Simulation summary

formula & symmetry & case & theory & remark & enthalpy of formation [eV atom⁻¹] & experimental value \\
\hline
tin cadmium telluride SnCdTe2 & R-3m & - & PBE & - & -0.29 & - \\
PdCu2Sn & P-6m2 & - & r²SCAN & - & 0.09 & - \\
cadmium nickel chloride CdNi2Cl6 & - & 2D sheet & PBEsol & - & -0.81 & - \\
dysprosium iron silicide DyFe6Si6 & P6/mmm & - & PBE & - & -0.47 & - \\
scandium ruthenium copper carbide Sc2Ru3Cu3C2 & P-4m2 & - & r²SCAN & - & -0.12 & - \\
iridium platinum nickel silicide IrPtNi2Si4 & Pm & - & MACE-MPA-0 (machine-learned potential) & - & -0.60 & - \\
wurtzite zinc telluride & - & - & RPBE & - & -0.50 & ZnTe (F-43m): formation enthalpy -119.2 kJ/mol (experimental value from handbooks) \\
HfSi3C2Ge2 & Pmm2 & - & r²SCAN & doubtful: it includes the strain energy of another functional's geometry & 0.16 & - \\
cesium silver iron fluoride CsAg2Fe2F7 & I4/mmm & - & PBE+U & - & -2.16 & - \\
K2Ca2AsP & P4mm & - & PBE & - & -0.83 & - \\
Li-Ag-Sn compound LiAg2Sn & Pm-3m & - & LAK & doubtful: it includes the strain energy of another functional's geometry & -0.01 & - \\
AsB3O6 & C2 & - & LDA & - & -2.31 & - \\
zinc germanium nitride & P-6m2 & - & rev-vdW-DF2 & - & 0.60 & - \\
Gd3WB7 & Cmcm & - & PBE+U & - & -0.50 & - \\
strontium copper nickel oxide Sr2CuNi2O5 & Cmmm & - & PBE+U & - & -1.78 & - \\
Zn4HfGeSi2N8 & P1 & - & PET-OMat-S (machine-learned potential) & - & -0.69 & - \\
gadolinium gallium phosphide Gd3GaP3 & Pnma & - & PBE+U & - & -1.08 & - \\
potassium platinum nickel hydride K4PtNiH4 & P4/mmm & - & MACE-MPA-0 (machine-learned potential) & - & -0.18 & - \\
Sn5C3Ge2 & R3m & - & PBE & - & 0.52 & - \\
Sc4GeO8 & C2/m & - & r²SCAN & - & -3.31 & - \\
SrCaVMnO6 & Pmmm & - & PBEsol & doubtful & -2.64 & - \\
Pd-Co-Ga-Al compound PdCoGaAl & P4mm & - & SevenNet-l3i5 (machine-learned potential) & - & -0.60 & - \\
Heusler VCo2Sn & - & - & SevenNet-0 (machine-learned potential) & - & -0.11 & - \\
Ni-Hg-Ga compound Ni5Hg4Ga & P4/m & - & PBEsol & doubtful: it includes the strain energy of another functional's geometry & 0.02 & - \\